Simulation summary

According to PET-MAD-S 1.6 (machine-learned potential), S (P3₂21, #154) has an average volume per atom of 27.7 Å³ per atom. Experimentally, S (Fddd) has a volume of 26.15 Å³/atom (293 K, diffraction).